Computed values

| Compound | Space group | System | Theory | Result | experiment |
|---|---|---|---|---|---|
| monoclinic Sr2Sc2O2S3 | #12 | - | r2SCAN | static dielectric constant κ 15.1 | - |
| monoclinic AlPO4 | #4 | -2.4% biaxial strain in the (001) plane | PET-OMat-S (machine-learned potential) | atomic volume 15.6 Å3/atom | unstrained AlPO4 (P3121): volume 12.86 Å³/atom (diffraction) |